YHfPtPd (F-43m)
functional: DFT-PBEsol
volume: 19.1 Å³/atom

K2BaCdBiSb (I212121)
functional: SevenNet-l3i5 (machine-learned potential)
volume: 40.5 Å³/atom

Cd₄BeTe₅ (R3m), -1% uniaxial strain along [0001]
functional: DFT-PBEsol
volume: 31.6 Å³/atom

RuPdZn₂ (Fm-3m)
functional: DFT-PBEsol
volume: 13.4 Å³/atom

IrRhPt4Al4 (C2/m)
functional: MACE-MPA-0 (machine-learned potential)
volume: 15.5 Å³/atom

Ti6SnSb2 (P-62m)
functional: DFT-PBEsol
volume: 18.5 Å³/atom

Al₂AsP (R3m)
functional: DFT (r2SCAN)
volume: 21.7 Å³/atom

Lu₃GaSiGe₃O₁₄ (C2/m)
functional: DFT (r2SCAN)
volume: 10.2 Å³/atom

CoRu₃Sn₈ (P422)
functional: BEEF-vdW
volume: 20.0 Å³/atom

roquesite (CuInS₂), -1% biaxial strain in the (100) plane
functional: DFT (r2SCAN)
volume: 21.1 Å³/atom
experimental value: unstrained CuInS2 (I-42d): volume = 21.04 Å³/atom (diffraction)

MnCr2SnO6 (R3)
functional: DFT-PBEsol
volume: 10.5 Å³/atom

KNaCdSiS2Se2 (P1)
functional: r2SCAN+D3(BJ)
volume: 24.3 Å³/atom

Na₄Br₂IClF₄ (Amm2)
functional: DFT (r2SCAN)
volume: 20.4 Å³/atom

MnZnCo₂Se₄ (P-42m)
functional: hybrid DFT (HSE06)
volume: 24.3 Å³/atom

Al₃NAs₂ (P3m1)
functional: DFT-PBEsol
volume: 18.3 Å³/atom

SrRhGe₂Si (I4mm)
functional: DFT (r2SCAN)
volume: 19.4 Å³/atom

Mg2Al2S3Te2 (P-3m1), at 4.5 GPa
functional: HSE06+D3
volume: 21.7 Å³/atom

AgSn₂ (Fm-3m)
functional: DFT (r2SCAN)
volume: 25.5 Å³/atom

HfTiSe₂Te₂ (Pm), +0.5% biaxial strain in the (100) plane
functional: vdW-DF-C09
volume: 25.1 Å³/atom

V7Cu (Im-3m)
functional: r2SCAN-L
volume: 13.1 Å³/atom

Co3InN (Pm-3m)
functional: AM05+U
volume: 10.8 Å³/atom

Cd₃ZnSe₄ (R3m), at 4 GPa
functional: PET-OMat-S+D3(BJ) (machine-learned potential)
volume: 25.4 Å³/atom

KRbLi2I4 (Amm2)
functional: PBEsol+D3
volume: 36.1 Å³/atom

Nb3VCN2 (Immm)
functional: hybrid DFT (HSE06)
volume: 11.3 Å³/atom

RbCdSbBr₅Cl (P1)
functional: DFT-PBEsol
volume: 36.3 Å³/atom

NaBaAgSnSe₄ (I-4)
functional: SevenNet-0 (machine-learned potential)
volume: 30.0 Å³/atom

Pb₂Zn₃Se₃Te₂ (R3m)
functional: DFT (r2SCAN)
volume: 30.8 Å³/atom

CsLiHgTe₂ (I-4m2)
functional: rSCAN
volume: 34.5 Å³/atom

Mo4C3Si (Pmm2)
functional: SevenNet-l3i5 (machine-learned potential)
volume: 11.5 Å³/atom

Mo₃WS₁₂ (P4)
functional: rVV10
volume: 24.6 Å³/atom

Hg₃SSe₂ (P3m1)
functional: mBEEF
volume: 28.5 Å³/atom

GaAlO₃ (P2₁/m)
functional: DFT-PBEsol
volume: 10.8 Å³/atom